{"compound": "Mg3TaRh4", "space_group": "R-3m, rhombohedral", "method": "r2SCAN", "crystal density [g cm⁻³]": 9.217, "average nearest-neighbor distance [Å]": 2.644, "lattice parameter a [Å]": 4.408, "lattice parameter c [Å]": 21.38, "average nearest-neighbor distance at the 8-coordinate Ta site [Å]": 2.656}
{"compound": "Ac2YTl3Te6", "space_group": "C2/m, monoclinic", "method": "HSE06", "crystal density [g cm⁻³]": 6.857, "average nearest-neighbor distance [Å]": 3.248, "lattice parameter a [Å]": 8.128, "unit-cell parameter b [Å]": 14.06, "lattice parameter c [Å]": 8.584, "conventional unit-cell parameter β [degrees]": 108.4}
{"compound": "Mg2PbSe3", "space_group": "C2/m, monoclinic", "method": "HSE06", "crystal density [g cm⁻³]": 5.845, "average nearest-neighbor distance [Å]": 2.808, "mean nearest-neighbour (NN) distance of selenium for a coordination number of 6 [Å]": 2.863}
{"compound": "Co2RhNi3Mg6", "space_group": "Immm, orthorhombic", "method": "r2SCAN", "crystal density [g cm⁻³]": 5.473, "average nearest-neighbor distance [Å]": 2.596, "lattice parameter a [Å]": 4.265, "unit-cell parameter b [Å]": 6.033, "lattice parameter c [Å]": 12.80, "average nearest-neighbor distance at the 14-coordinate Mg site [Å]": 2.785}
{"compound": "InHfSb", "space_group": "P4/nmm, tetragonal", "method": "r2SCAN", "crystal density [g cm⁻³]": 9.519, "average nearest-neighbor distance [Å]": 2.946, "lattice parameter a [Å]": 4.534, "lattice parameter c [Å]": 7.043, "average nearest-neighbor distance at the 9-coordinate In site [Å]": 3.124}
{"compound": "In2GaAsBi2", "space_group": "I-4m2, tetragonal", "method": "r2SCAN", "crystal density [g cm⁻³]": 6.671, "average nearest-neighbor distance [Å]": 2.722, "lattice parameter a [Å]": 4.522, "lattice parameter c [Å]": 19.29, "average nearest-neighbor distance at the 4-coordinate Bi site [Å]": 2.817}
{"compound": "ZrIrPtAu", "space_group": "Pmmm, orthorhombic", "method": "r2SCAN", "crystal density [g cm⁻³]": 17.00, "average nearest-neighbor distance [Å]": 2.805, "lattice parameter a [Å]": 3.878, "unit-cell parameter b [Å]": 4.054, "lattice parameter c [Å]": 4.196, "average nearest-neighbor distance at the 12-coordinate Zr site [Å]": 2.860}
{"compound": "In2AlNAs2", "space_group": "P3m1, trigonal", "method": "r2SCAN", "crystal density [g cm⁻³]": 5.288, "average nearest-neighbor distance [Å]": 2.326, "lattice parameter a [Å]": 3.945, "lattice parameter c [Å]": 9.799, "average nearest-neighbor distance at the 4-coordinate N site [Å]": 2.299}
{"compound": "TiRuCoGa", "space_group": "F-43m", "method": "r2SCAN", "crystal density [g cm⁻³]": 8.882, "average nearest-neighbor distance [Å]": 2.564, "lattice parameter a [Å]": 5.921, "average nearest-neighbor distance at the 8-coordinate Ru site [Å]": 2.564}
{"compound": "BaZn", "space_group": "P4/mmm", "method": "r2SCAN", "crystal density [g cm⁻³]": 4.950, "average nearest-neighbor distance [Å]": 3.535, "lattice parameter a [Å]": 4.082, "lattice parameter c [Å]": 4.081, "minimum Zn–neighbor distance d_min [Å]": 3.535}
{"compound": "Ba3HfTi2O9", "space_group": "P-3m1, trigonal", "method": "r2SCAN", "crystal density [g cm⁻³]": 6.901, "average nearest-neighbor distance [Å]": 2.165, "lattice parameter a [Å]": 5.730, "lattice parameter c [Å]": 7.025, "mean nearest-neighbour (NN) distance of titanium for a coordination number of 6 [Å]": 1.996}
{"compound": "Zr2CSb", "space_group": "P63/mmc, hexagonal", "method": "r2SCAN", "crystal density [g cm⁻³]": 7.278, "average nearest-neighbor distance [Å]": 2.510, "lattice parameter a [Å]": 3.462, "lattice parameter c [Å]": 13.90, "average nearest-neighbor distance at the 3-coordinate Zr site [Å]": 2.342}
{"compound": "MgHgSnPbP4", "space_group": "I-4", "method": "r2SCAN", "crystal density [g cm⁻³]": 5.396, "average nearest-neighbor distance [Å]": 2.545, "lattice parameter a [Å]": 5.938, "lattice parameter c [Å]": 11.78, "mean nearest-neighbour (NN) distance of tin for a coordination number of 4 [Å]": 2.524, "mean nearest-neighbour (NN) distance of lead for a coordination number of 4 [Å]": 2.621}
{"compound": "GaAs", "system": "+4.5% [001] uniaxial strain", "method": "r2SCAN", "crystal density [g cm⁻³]": 5.177, "average nearest-neighbor distance [Å]": 2.472, "min. As–1NN distance [Å]": 2.472, "maximum distance from As to its first-shell neighbors [Å]": 2.472, "mean transverse normal strain [%]": -1.220, "experiment": "unstrained GaAs (F-43m): density 5.3165 g/cm³ (300 K)"}
{"compound": "Hf3Zr3C", "space_group": "P1, triclinic", "method": "r2SCAN", "crystal density [g cm⁻³]": 9.408, "average nearest-neighbor distance [Å]": 2.267, "lattice parameter a [Å]": 5.232, "unit-cell parameter b [Å]": 5.623, "lattice parameter c [Å]": 5.657, "⟨dNN⟩ for Hf [Å]": 2.252}
{"compound": "Cu2ZnGeSe4", "space_group": "I-4", "method": "r2SCAN", "crystal density [g cm⁻³]": 5.539, "average nearest-neighbor distance [Å]": 2.406, "lattice parameter a [Å]": 5.599, "lattice parameter c [Å]": 11.11, "average nearest-neighbor distance at the 4-coordinate Ge site [Å]": 2.412, "experiment": "a = 5.61 Å (X-ray diffraction); Cu2ZnGeSe4 (tetragonal): density 5.48 g/cm³"}
{"compound": "Ca2Sn2GeP", "space_group": "P4mm, tetragonal", "method": "r2SCAN", "crystal density [g cm⁻³]": 4.366, "average nearest-neighbor distance [Å]": 2.648, "lattice parameter a [Å]": 4.231, "lattice parameter c [Å]": 8.947, "average Ge-site bond length (first coordination sphere) [Å]": 2.529}
{"compound": "Ca3PBr3", "space_group": "Pm-3m", "system": "-1% uniaxial strain along [001]", "method": "r2SCAN", "crystal density [g cm⁻³]": 3.242, "average nearest-neighbor distance [Å]": 2.908, "min. Ca–1NN distance [Å]": 2.903, "maximum distance from Ca to its first-shell neighbors [Å]": 2.936, "mean transverse normal strain [%]": 0.125}
{"compound": "ScAuTe2", "space_group": "R3m, rhombohedral", "method": "PBEsol", "crystal density [g cm⁻³]": 7.332, "average nearest-neighbor distance [Å]": 2.745, "lattice parameter a [Å]": 4.283, "lattice parameter c [Å]": 21.26, "average nearest-neighbor distance at the 5-coordinate Au site [Å]": 2.772}
{"compound": "TaNbGe", "space_group": "Fmmm", "method": "r2SCAN", "crystal density [g cm⁻³]": 11.36, "average nearest-neighbor distance [Å]": 2.663, "lattice parameter a [Å]": 5.280, "unit-cell parameter b [Å]": 8.749, "lattice parameter c [Å]": 8.773, "average nearest-neighbor distance at the 10-coordinate Ge site [Å]": 2.668}
{"compound": "Te", "space_group": "Fmmm, orthorhombic", "method": "rev-vdW-DF2", "crystal density [g cm⁻³]": 6.832, "unit-cell parameter b [Å]": 4.954, "experiment": "Te (rhombic (as listed), metallic): density 6.25 g/cm³"}
{"compound": "Nb6C2O3N", "space_group": "Cm, monoclinic", "method": "r2SCAN", "crystal density [g cm⁻³]": 7.555, "average nearest-neighbor distance [Å]": 2.088, "lattice parameter a [Å]": 10.59, "unit-cell parameter b [Å]": 5.920, "lattice parameter c [Å]": 5.131, "conventional unit-cell parameter β [degrees]": 118.4}
{"compound": "OsPdSb", "space_group": "F-43m, cubic", "method": "r2SCAN", "crystal density [g cm⁻³]": 12.43, "average nearest-neighbor distance [Å]": 2.628, "lattice parameter a [Å]": 6.069, "average nearest-neighbor distance at the 8-coordinate Sb site [Å]": 2.628}
{"compound": "NbMo4", "space_group": "R-3m, rhombohedral", "method": "r2SCAN", "crystal density [g cm⁻³]": 9.871, "average nearest-neighbor distance [Å]": 2.734, "lattice parameter a [Å]": 4.494, "lattice parameter c [Å]": 13.76, "average nearest-neighbor distance at the 14-coordinate Nb site [Å]": 2.934}